Computed values

Q: What does r2SCAN give for Pd6Au3In (space group P21/m)?
A: The volume is 16.1 Å³ per atom.

Task: estimate the HSE06 result for cubic Ca2VO4 (space group No. 227).
Answer: volume 13.2 Å³ per atom

Task: estimate the r2SCAN result for trigonal CaAl2Si2 (space group No. 164).
Answer: volume 21.1 Å³ per atom
Experiment gives CaAl2Si2 (P-3m1) a volume of 21.11 Å³/atom (diffraction).

Task: estimate the r2SCAN+rVV10 result for monoclinic PbCu2O2 (space group No. 15).
Answer: volume 14.6 Å³ per atom
Experiment gives PbCu2O2 (C2/c) a volume of 15.08 Å³/atom (diffraction).

Task: estimate the r2SCAN+U result for 6H hexagonal perovskite Ba3Fe2WO9.
Answer: volume 13.6 Å³ per atom

Task: estimate the r2SCAN+rVV10 result for monoclinic ordered AgGaTe0.5Se1.5 (space group No. 5).
Answer: volume 25.8 Å³ per atom

Task: estimate the r2SCAN result for tetragonal MgNi2Ge2 (space group No. 139).
Answer: volume 15.1 Å³ per atom

Q: What does r2SCAN give for orthorhombic MnCoB2 (space group No. 26)?
A: The volume is 8.0 Å³ per atom.

Task: estimate the r2SCAN+U result for monoclinic Fe5O7 (space group No. 8).
Answer: volume 9.8 Å³ per atom

Task: estimate the HSE06 result for orthorhombic Li2SiO3 (space group No. 36).
Answer: volume 9.8 Å³ per atom
In the lab, it shows a volume of 9.84 Å³/atom (diffraction).

Q: What does r2SCAN give for monoclinic Na2ZnO2 (space group No. 14)?
A: The volume is 12.9 Å³ per atom.

Task: estimate the r2SCAN+U+rVV10 result for monoclinic SnTe5 (space group No. 10).
Answer: volume 32.2 Å³ per atom

Task: estimate the r2SCAN+rVV10 result for tetragonal BaGe2P2 (space group No. 105).
Answer: volume 24.7 Å³ per atom
In experiments on BaGe2P2 (P42mc), the volume is 24.66 Å³/atom (diffraction).

Task: estimate the PBEsol result for orthorhombic SrCoGa4 (space group No. 51).
Answer: volume 17.9 Å³ per atom

Q: What does r2SCAN give for Sc3HfO4 (space group Cmmm)?
A: The volume is 11.1 Å³ per atom.

Q: What does r2SCAN give for rhombohedral Bi2MgSnO6 (space group No. 146)?
A: The volume is 13.3 Å³ per atom.